Task: estimate the r²SCAN+U shifted to the HSE06 gap result for CsGdCoO3 (Cmcm, orthorhombic).
Answer: n(0) 1.89, ε_inf 3.57, optical constant n at 589 nm 1.94, Δn(λ → ∞) 0.108, Δn(589 nm) 0.145 and threshold energy for direct absorption of 1 per micrometer 2.55 eV

Q: What does r²SCAN+rVV10 shifted to the HSE06 gap give for CuPd3O8 (C2/m)?
A: The n(0) is 3.46, the ε_inf is 12.0, the optical constant n at 589 nm is 3.24, the Δn(λ → ∞) is 0.771, the Δn(589 nm) is 1.429 and the threshold energy for direct absorption of 1 per micrometer is 1.08 eV.

Task: estimate the r²SCAN shifted to the HSE06 gap result for potassium sulphite (K2SO3) (P-3m1, trigonal).
Answer: n(0) 1.58, ε_inf 2.51, optical constant n at 589 nm 1.60, Δn(λ → ∞) 0.060, Δn(589 nm) 0.063 and Abbe number (ν_d) 52

Q: What does r²SCAN+U shifted to the HSE06 gap give for Sr2InMoO6 (P21/c, monoclinic)?
A: The n(0) is 2.16, the ε_inf is 4.66, the optical constant n at 589 nm is 2.35, the Δn(λ → ∞) is 0.052, the Δn(589 nm) is 0.030 and the threshold energy for direct absorption of 1 per micrometer is 1.93 eV.

Q: What does r²SCAN shifted to the HSE06 gap give for Sr2SiS8O28 (P21/c, monoclinic)?
A: The n(0) is 1.56, the ε_inf is 2.44, the optical constant n at 589 nm is 1.57, the Δn(λ → ∞) is 0.004, the Δn(589 nm) is 0.004 and the Abbe number (ν_d) is 78.

Task: estimate the r²SCAN shifted to the HSE06 gap result for half-Heusler TiRhSb.
Answer: n(0) 3.92, ε_inf 15.4, optical constant n at 589 nm 4.97, threshold energy for direct absorption of 1 per micrometer 2.39 eV, calculated absorption edge offset above E_g 0.91 eV and threshold energy for direct absorption of 10 per micrometer 2.45 eV

Q: What does r²SCAN shifted to the HSE06 gap give for FrMgPO4·6H2O (F-43m, cubic)?
A: The n(0) is 1.51, the ε_inf is 2.29, the optical constant n at 589 nm is 1.52, the Abbe number (ν_d) is 79, the threshold energy for direct absorption of 1 per micrometer is 7.58 eV and the calculated absorption edge offset above E_g is 1.29 eV.

Q: What does r²SCAN+U+rVV10 shifted to the HSE06 gap give for SrMn3Br8 (R-3m, rhombohedral)?
A: The n(0) is 1.89, the ε_inf is 3.56, the optical constant n at 589 nm is 1.93, the Δn(λ → ∞) is 0.041, the Δn(589 nm) is 0.045 and the Abbe number (ν_d) is 30.

Task: estimate the r²SCAN shifted to the HSE06 gap result for V2O3(SeO3)2 (P21/c).
Answer: n(0) 2.14, ε_inf 4.59, optical constant n at 589 nm 2.25, Δn(λ → ∞) 0.199, Δn(589 nm) 0.276 and Abbe number (ν_d) 13

Task: estimate the r²SCAN shifted to the HSE06 gap result for BaCuIrO6 (C2, monoclinic).
Answer: n(0) 2.63, ε_inf 6.93, optical constant n at 589 nm 2.89, Δn(λ → ∞) 0.453, Δn(589 nm) 0.594 and threshold energy for direct absorption of 1 per micrometer 1.78 eV

Task: estimate the r²SCAN shifted to the HSE06 gap result for TlHgGaF6 (P312, trigonal).
Answer: n(0) 1.61, ε_inf 2.60, optical constant n at 589 nm 1.64, Δn(λ → ∞) 0.019, Δn(589 nm) 0.017 and Abbe number (ν_d) 29

Task: estimate the r²SCAN shifted to the HSE06 gap result for Cs3CaF7 (Cm).
Answer: n(0) 1.48, ε_inf 2.20, optical constant n at 589 nm 1.51, Δn(λ → ∞) 0.185, Δn(589 nm) 0.233 and Abbe number (ν_d) 15

Q: What does r²SCAN+rVV10 shifted to the HSE06 gap give for cubic CsCdCl3 (Pm-3m)?
A: The n(0) is 1.79, the ε_inf is 3.22, the optical constant n at 589 nm is 1.83, the Abbe number (ν_d) is 32, the threshold energy for direct absorption of 1 per micrometer is 3.85 eV and the calculated absorption edge offset above E_g is 0.67 eV.
When CsCdCl3 (P63/mmc) is measured, the refractive index is 1.75 (at 589 nm, along c, grain immersion in white light).

Q: What does r²SCAN+rVV10 shifted to the HSE06 gap give for C19H15NO4 (P-1, triclinic)?
A: The n(0) is 1.82, the ε_inf is 3.30, the optical constant n at 589 nm is 1.87, the Δn(λ → ∞) is 0.407, the Δn(589 nm) is 0.478 and the Abbe number (ν_d) is 18.

Q: What does r²SCAN shifted to the HSE06 gap give for cadmium metagermanate ilmenite?
A: The n(0) is 1.97, the ε_inf is 3.87, the optical constant n at 589 nm is 2.01, the Δn(λ → ∞) is 0.013, the Δn(589 nm) is 0.019 and the Abbe number (ν_d) is 31.

Q: What does r²SCAN+rVV10 shifted to the HSE06 gap give for C10H10F6N2Ti (Ibam, orthorhombic)?
A: The n(0) is 1.77, the ε_inf is 3.12, the optical constant n at 589 nm is 1.82, the Δn(λ → ∞) is 0.315, the Δn(589 nm) is 0.359 and the Abbe number (ν_d) is 21.

Q: What does r²SCAN+U shifted to the HSE06 gap give for CsRa2Cr2F11 (I4/mmm)?
A: The n(0) is 1.51, the ε_inf is 2.27, the optical constant n at 589 nm is 1.52, the Δn(λ → ∞) is 0.007, the Δn(589 nm) is 0.007 and the Abbe number (ν_d) is 81.

Task: estimate the r²SCAN+rVV10 shifted to the HSE06 gap result for TlTmIn2Cl6 (R-3, rhombohedral).
Answer: n(0) 1.97, ε_inf 3.89, optical constant n at 589 nm 2.05, Δn(λ → ∞) 0.019, Δn(589 nm) 0.035 and Abbe number (ν_d) 18

Task: estimate the r²SCAN shifted to the HSE06 gap result for LaB2O4Cl (P-1, triclinic).
Answer: n(0) 1.75, ε_inf 3.05, optical constant n at 589 nm 1.77, Δn(λ → ∞) 0.044, Δn(589 nm) 0.044 and Abbe number (ν_d) 59

Q: What does r²SCAN shifted to the HSE06 gap+SOC give for PbZnP2O7 (P21/c)?
A: The n(0) is 1.80, the ε_inf is 3.24, the optical constant n at 589 nm is 1.83, the Δn(λ → ∞) is 0.028, the Δn(589 nm) is 0.029 and the Abbe number (ν_d) is 41.

Task: estimate the r²SCAN shifted to the HSE06 gap result for RbSb2O4(PO4) (C2/c, monoclinic).
Answer: n(0) 1.73, ε_inf 2.98, optical constant n at 589 nm 1.75, Δn(λ → ∞) 0.016, Δn(589 nm) 0.018 and Abbe number (ν_d) 48

Task: estimate the r²SCAN shifted to the HSE06 gap result for K3NaRu2O8 (C2/c, monoclinic).
Answer: n(0) 1.91, ε_inf 3.65, optical constant n at 589 nm 2.00, Δn(λ → ∞) 0.043, Δn(589 nm) 0.043 and threshold energy for direct absorption of 1 per micrometer 2.68 eV

Q: What does r²SCAN shifted to the HSE06 gap give for CuAlTeS (Cc)?
A: The n(0) is 2.64, the ε_inf is 6.98, the optical constant n at 589 nm is 2.86, the Δn(λ → ∞) is 0.030, the Δn(589 nm) is 0.027 and the threshold energy for direct absorption of 1 per micrometer is 2.73 eV.

Q: What does r²SCAN+rVV10 shifted to the HSE06 gap give for C16H11BrN2O3 (P-1, triclinic)?
A: The n(0) is 1.88, the ε_inf is 3.52, the optical constant n at 589 nm is 1.96, the Δn(λ → ∞) is 0.459, the Δn(589 nm) is 0.564 and the Abbe number (ν_d) is 11.

Task: estimate the r²SCAN+rVV10 shifted to the HSE06 gap result for K3LaEr2Se6 (C2/m).
Answer: n(0) 2.26, ε_inf 5.13, optical constant n at 589 nm 2.40, Δn(λ → ∞) 0.124, Δn(589 nm) 0.168 and Abbe number (ν_d) 12

Q: What does r²SCAN+U shifted to the HSE06 gap give for NiSeO4 (Pmn21)?
A: The n(0) is 1.88, the ε_inf is 3.54, the optical constant n at 589 nm is 1.91, the Δn(λ → ∞) is 0.093, the Δn(589 nm) is 0.099 and the Abbe number (ν_d) is 40.

Task: estimate the r²SCAN shifted to the HSE06 gap+SOC result for AcBiOS2 (P4/nmm).
Answer: n(0) 3.62, ε_inf 13.1, optical constant n at 589 nm 3.73, Δn(λ → ∞) 1.213, Δn(589 nm) 1.058 and threshold energy for direct absorption of 1 per micrometer 0.79 eV

Task: estimate the r²SCAN shifted to the HSE06 gap result for PuCoSb (F-43m, cubic).
Answer: n(0) 4.55, ε_inf 20.7, optical constant n at 589 nm 4.77, threshold energy for direct absorption of 1 per micrometer 0.85 eV, calculated absorption edge offset above E_g 0.27 eV and threshold energy for direct absorption of 10 per micrometer 1.15 eV

Q: What does r²SCAN+U+rVV10 shifted to the HSE06 gap give for Rb2CaVCl6 (Fm-3m, cubic)?
A: The n(0) is 1.69, the ε_inf is 2.84, the optical constant n at 589 nm is 1.71, the Abbe number (ν_d) is 45, the threshold energy for direct absorption of 1 per micrometer is 5.24 eV and the calculated absorption edge offset above E_g is 0.97 eV.

Task: estimate the r²SCAN shifted to the HSE06 gap result for Bi2(SO4)3 (C2/c).
Answer: n(0) 1.79, ε_inf 3.20, optical constant n at 589 nm 1.82, Δn(λ → ∞) 0.050, Δn(589 nm) 0.053 and Abbe number (ν_d) 42

Q: What does r²SCAN+U shifted to the HSE06 gap give for Cs4Rb2ZnCoO5 (Cm, monoclinic)?
A: The n(0) is 1.84, the ε_inf is 3.40, the optical constant n at 589 nm is 1.91, the Δn(λ → ∞) is 0.052, the Δn(589 nm) is 0.073 and the threshold energy for direct absorption of 1 per micrometer is 2.99 eV.

Q: What does r²SCAN shifted to the HSE06 gap give for Be2SnGeAs4 (I-4, tetragonal)?
A: The n(0) is 3.28, the ε_inf is 10.7, the optical constant n at 589 nm is 3.93, the Δn(λ → ∞) is 0.100, the Δn(589 nm) is 0.183 and the threshold energy for direct absorption of 1 per micrometer is 2.03 eV.